1. xenotime-type ScAsO4, chlorine-for-oxygen substitution (Cl_O): r²SCAN with HSE06 band edges emission bandwidth at 300 K for hole capture by a center of charge -1 0.71 eV
2. hafnon (HfSiO4), silicon–vacancy defect pair (Si_Hf–V_O): HSE metastable E(2+/+) - E_VBM 3.87 eV, metastable E_CBM - E(2+/+) 3.37 eV, metastable E(+/0) - E_VBM 3.68 eV, metastable E_CBM - E(+/0) 3.56 eV
3. C15 GdFe2 (Fd-3m), (100) surface, ending in half a plane of Gd over 2 Fe: r²SCAN half the trace of the surface stress tensor (tensile positive) 1.0 N/m
4. Y4GeSi3 (001) (Pmm2), outermost layer Y, subsurface Si, Si, Y, Y and Si: r²SCAN work function φ 2.27 eV
5. tetragonal Mo5Si3 (I4/mcm), dilute Al solute: r²SCAN (remark: it replaces Si) enthalpy of solution at saturation 0.24 eV, volume change ΔV 2.4 Å³ per solute atom
6. Fe7Co (101) (P4/mmm), outermost layer 2 Fe, subsurface 2 Fe and FeCo: r²SCAN work function φ 3.66 eV
7. AlVO4 (I-4), Si on V's site: HSE (remark: further charges may be stable) E(0/−) - E_VBM 1.32 eV, E_CBM - E(0/−) 3.70 eV
8. Y3BiO3 (C2/m), Zr on Y's site, site 4i at 0.13 0 0.9, in the growth that favours it most: r²SCAN with HSE06 band edges (remark: further charges may be stable) E_form (E_F at midgap) 0.73 eV
9. LaRu2As2 (I4/mmm), isolated Mn solute atom: r²SCAN (remark: it replaces Ru) enthalpy of solution at saturation 0.91 eV, volume change ΔV -1.2 Å³ per solute atom, impurity magnetic moment 3.3 Bohr magnetons
10. BiSc6S4 (001) (Cmcm), outermost layer BiSc, subsurface Sc and, on the other side, outermost layer Sc, subsurface S: r²SCAN avg. surface energy γ_s 1.13 J/m2, average of the principal surface stresses (mean of both faces, tension positive) 1.4 N/m
11. Zn5Te4S (Imm2), tellurium-on-zinc antisite (Te_Zn), Wyckoff position 2a at (0, 0, 0), chemical potentials most favourable to the defect: r²SCAN+rVV10 with HSE06 band edges formation energy (charge +2, Fermi level at VBM) 1.41 eV, formation energy (charge +1, Fermi level at VBM) 1.23 eV, formation energy (charge 0, Fermi level at VBM) 1.40 eV, formation energy (charge -1, Fermi level at VBM) 2.68 eV, formation energy (charge -2, Fermi level at VBM) 4.06 eV
12. SbAsSe3 (Pnma), neutral selenium vacancy (V_Se), Se-rich growth conditions, 4c site at fractional coordinates (0.17, 0.25, 0.97): r²SCAN+rVV10 E_f 1.38 eV
13. Ca3Al2O6 (I4/mmm), fluorine-for-oxygen substitution (F_O), at (x, y, z) = (0, 0.5, 0.08), Wyckoff 8g: r²SCAN with HSE06 band edges ZPL (h⁺ capture at q = 0) 3.60 eV, structural relaxation energy after a defect of charge 0 captures a hole 1.36 eV, average phonon energy for hole capture in charge state 0 72 meV, lower-bound estimate of the Huang–Rhys parameter S for hole trapping in charge state 0 19.0, classical nonradiative hole-trapping barrier (defect charge 0 before capture) 0.91 eV, emission peak energy for radiative hole capture in charge state 0 2.23 eV
14. BaSr2F6 (I4/mmm), Ba vacancy: r²SCAN with HSE06 band edges (remark: further charges may be stable) no-phonon line energy for electron trapping by the defect in charge state -1 5.47 eV, relaxation energy E_rel (electron capture, initial charge -1) 2.94 eV, average vibrational quantum for electron capture by a centre of charge -1 45 meV, lower-bound Huang-Rhys factor for capture of an electron by the defect with charge -1 66.1, classical activation energy for non-radiative electron capture by a centre of charge -1 0.54 eV, luminescence peak if a centre of charge -1 captures an electron radiatively 2.53 eV
15. CuInSiS4 (I-4), (112) surface, ending in S over CuInSi, from the bulk band edges: r²SCAN CBM depth below vacuum 4.18 eV
16. PdP3 (Im-3), neutral palladium vacancy (V_Pd), at the Pd-rich extreme: r²SCAN E_f 2.53 eV
17. rutile SnO2, chlorine diffusing interstitially, 1+ charge state: RPA+ on HSE06's orbitals (remark: this method missed its lab check) migration energy E_m parallel to [0 0 1] 0.77 eV
18. petedunnite (CaZnSi2O6) (C2/c), lithium-for-zinc substitution (Li_Zn): r²SCAN with HSE06 band edges (remark: further charges may be stable) no-phonon line energy for electron trapping by the defect in charge state 0 4.85 eV, relaxation energy E_rel (electron capture, initial charge 0) 1.30 eV, average vibrational quantum for electron capture by a centre of charge 0 82 meV, lower-bound Huang-Rhys factor for capture of an electron by the defect with charge 0 15.8, classical activation energy for non-radiative electron capture by a centre of charge 0 2.42 eV, luminescence peak if a centre of charge 0 captures an electron radiatively 3.55 eV
19. CuIn0.5Rh0.5O2 (R-3m), chemically disordered alloy: r²SCAN mean nearest-neighbour In–O distance 2.17 Å, mean nearest-neighbour Rh–O distance 2.06 Å
20. Sr2NF (Fd-3m), Li on Sr's site: r²SCAN with HSE06 band edges (remark: further charges may be stable) FWHM at 300 K of the luminescence from electron capture by a centre of charge 0 0.45 eV
21. orthorhombic CaZrO3 (Pnma), Dy on Ca's site, in the growth that favours it most: r²SCAN with HSE06 band edges (remark: further charges may be stable) formation energy (charge +1, Fermi level at VBM) -4.49 eV
22. CaGa2Se4 (Fddd), vanadium-for-gallium substitution, Wyckoff position 32h (0.08, 0.3, 0.25): r²SCAN with HSE06 band edges emission bandwidth at 300 K for hole capture by a center of charge -1 0.35 eV
23. SrPd2As2 (103) (I4/mmm), outermost layer Pd, subsurface As: r²SCAN work function φ 3.76 eV
24. SnS1.741Te0.259 (P-3m1), chemically disordered alloy: r²SCAN+rVV10 mean atomic volume 24.7 Å3/atom
25. SrCuSF (P4/nmm): r²SCAN calculated VBM–CBM gap 2.04 eV [observed: band gap 3.1 eV]
26. NaCuTiS3 (Pnma): r²SCAN E above hull 0.0 meV per atom, atomisation energy per atom 4.33 eV/atom, volumetric mass density 3.47 g/cm^3
27. GaAlSb2 (R3m), neutral gallium vacancy (V_Ga), at the Ga-rich extreme: r²SCAN+rVV10 formation energy before geometry optimization 3.02 eV
28. Sc3IrGa3Ge2 (10-10) (P-62m), outermost layer Sc, subsurface Ge: r²SCAN half the trace of the surface stress tensor (tensile positive) 1.5 N/m
29. BaAg2CuV2O8 (001) (P-1), outermost layer a half layer of Cu, subsurface O, O, Ag, O, V, O and Ba, from the bulk band edges: HSE E_vac − E_VBM 6.63 eV
30. Lu2CdS4 (Fd-3m), (110) surface, ending in half a plane of Lu over S, from the bulk band edges: r²SCAN CBM depth below vacuum 3.95 eV
31. InGaZnO4 (P2/m), lithium–lithium defect pair (Li_Zn–Li_Zn), modeled as an ordered alloy: HSE (remark: the host may rearrange around Li_Zn–Li_Zn(+1); a lower state of Li_Zn–Li_Zn(+1) may be missing; shallow levels aren't counted) max. stable charge state 1 e
32. Hg0.971Sr0.029Se (F-43m), random alloy: r²SCAN+rVV10 enthalpy of mixing 4.5 meV per atom, regular-solution interaction parameter 0.324 eV per shared site, volumetric mass density 7.84 g/cm^3, volume in excess of the Vegard's law prediction -0.1 %